formula & symmetry & system & expt. & method & remark & result \\
\hline
Ba2AgSb & Fm-3m & (110) face, film thickness 14.8 Å & - & DFT (PBE) & - & surface energy 0.42 J/m2 \\
In3GaAs4 & P-43m & neutral Ga vacancy, 32-atom cell, from the pure elements & - & PBE+D3 & doubtful: it includes the strain energy of another functional's geometry & formation energy 3.41 eV \\
Ge18SnC5 & P31m & - & - & SevenNet-l3i5 (machine-learned potential) & doubtful: it relaxed to a cell whose proportions differ from the given one's by over 8% & highest zone-centre vibration of the computed cell 581.0 cm⁻¹ \\
silicon dioxide (SiO2) & I-4 & - & - & DFT (PBEsol) & - & lattice constant a 8.771 Å; lattice constant c 5.025 Å \\
Li2IrGa & F-43m & (110) face, film thickness 8.4 Å & - & DFT (PBE) & - & density of states within about 0.2 eV of the Fermi level 0.438 states/eV per atom \\
orthorhombic germanium monosulfide & Pnma & 2D form, 1-layer & GeS (Pnma): electron affinity 4.11 eV (photoemission ionisation energy minus band gap) & DFT-LDA & doubtful: it relaxed to a cell whose proportions differ from the given one's by over 8% & electron affinity 3.46 eV \\
Ag4Al3InTe8 & C2 & - & - & RPBE & - & electron effective mass 0.10 m_e \\
Janus PtSSe & - & - & - & PBE+D3(BJ) & - & volume 18.4 Å³/atom \\
RuNiAl2 & Fm-3m & neutral Al-on-Ru antisite defect, 32-atom supercell, elemental reference states & - & SevenNet-l3i5 (machine-learned potential) & - & formation energy 1.43 eV \\
orthorhombic indium monosulfide & - & (010) face, film thickness 21.3 Å & - & MACE-MPA-0+D3(BJ) (machine-learned potential) & - & surface energy 0.85 J/m2 \\
W2MoS3Se3 & Cm & sheet, 2 layers & - & HSE06@PBE & doubtful & electron affinity 3.82 eV \\
Sn3Si5 & P-43m & - & - & PET-MAD-S 1.6 (machine-learned potential) & - & formation energy 0.15 eV/atom \\
Ga2AlAs3 & P2 & As-site Sb (next to 2 Al and 2 Ga), 1-in-12 replacement & - & PET-OMAD-S (machine-learned potential) & - & substitution energy 0.67 eV \\
LaCu2In & - & (110) slab, with a thickness of about 7 Å & - & r2SCAN meta-GGA & - & density of states within about 0.2 eV of the Fermi level 0.624 states/eV per atom \\
Ni2MnIn & Fm-3m & (110) surface, 8.6 Å film & - & PW91 & doubtful: it includes the strain energy of another functional's geometry & surface energy 1.28 J/m2 \\
ilmenite NaSbO3 & R-3 & (11-20) surface, 8.0 Å film & - & DFT-LDA & - & ionization potential 7.16 eV \\
ScPb2TaO6 & Amm2 & Pb-site In, 1-in-8 replacement & - & DFT (PBEsol) & - & net spin moment of the cell 1 μB; largest spin moment on one atom 0.151 μB \\
Ca4PSbO & I4mm & (100) face, film thickness 11.3 Å & - & DFT (PBEsol) & - & mean distance to the nearest neighbour 2.537 Å; distance between the film's outermost nuclei 9.514 Å; shortest distance between two atoms 2.260 Å \\
Hf2TiC3 & I4/mmm & C-site N (next to 5 Hf and 1 Ti), 1-in-15 replacement & - & rev-vdW-DF2 & doubtful: it includes the strain energy of another functional's geometry & substitution energy -2.48 eV \\
HfSiC2 & P6_3mc & - & - & PET-MAD-S 1.6 (machine-learned potential) & - & volume 13.1 Å³/atom \\
normal spinel magnesium orthostannate & - & - & - & DFT (PBE) & - & bulk modulus 135 GPa \\
ruthenium diboride (RuB2) & Pmmn & neutral B vacancy, simulation box of 24 atoms & - & LAK & - & density of states within about 0.4 eV of the Fermi level 0.195 states/eV per atom \\
CoCrSi2 & P2_1 & (001) face, film thickness 4.5 Å & - & DFT (PBEsol) & - & density of states within about 0.2 eV of the Fermi level 0.741 states/eV per atom; spin polarisation near the Fermi level -29.89 %; largest spin moment on one atom 2.318 μB \\
BaBiO2Cl & Cmcm & (100) surface, 5.8 Å film & - & DFT (PBE) & - & ionization potential 6.07 eV \\